Computed values

Formula, Symmetry, Functional, Average volume per atom [Å^3/atom], lab value
KBeAs, P-6m2, DFT-r2SCAN, 22.6, -
radium azide, C2/m, DFT-r2SCAN, 18.2, -
γ-cesium tin tribromide, -, r²SCAN+rVV10, 38.0, -
trilithium borate, Cc, DFT-r2SCAN, 8.9, Li3BO3 (P21/c): volume = 8.74 Å³/atom (diffraction)
LuO(NO3), Aem2, r²SCAN+D3, 11.8, -
SiB3O6, C2, DFT-PBE, 29.3, -
Cu2Hg2Se2IBr, Pmma, HSE06+D3, 25.7, -
disodium chromate, P-3m1, DFT-r2SCAN, 13.6, Na2CrO4 (Cmcm): volume = 13.84 Å³/atom (diffraction)
Rb2Pt3Se4, R-3m, HSEsol, 28.9, -
TlInSnS4, Pmma, DFT-r2SCAN, 27.1, -
orthorhombic perovskite scandium orthoaluminate, -, DFT-PBE, 9.5, "volume = 9.30 Å³/atom (293 K, diffraction)"
CsKV2Cl6, P-6m2, r²SCAN+U, 26.8, -
boric oxide, P212121, r²SCAN+rVV10, 10.0, B2O3 (P3121): volume = 9.05 Å³/atom (diffraction)
VClF2, Ima2, r²SCAN+U, 15.8, -
SrSi(PO4)2, C2/m, DFT-r2SCAN, 11.7, -
Y3Pt2HgIn3, P-62m, DFT-r2SCAN, 22.5, -
Cs2LiGaF6, P-3m1, DFT-r2SCAN, 17.0, volume = 17.20 Å³/atom (diffraction)
ErIr4B4, P42/nmc, DFT-PBE, 12.0, -
cerous oxide, P-3m1, DFT-r2SCAN, 15.8, Ce2O3 (P321): volume = 15.80 Å³/atom (diffraction)
YNiBC, P4/nmm, DFT-PBE, 12.2, -
LiBaI3, R-3c, r²SCAN+rVV10, 36.2, -
BaBe2SiAs, I4mm, DFT-PBE, 19.5, -
Ta2Mo2O11, R-3m, DFT-r2SCAN, 15.7, -
Sr3Sc2O5I2, I4/mmm, r²SCAN+rVV10, 19.6, -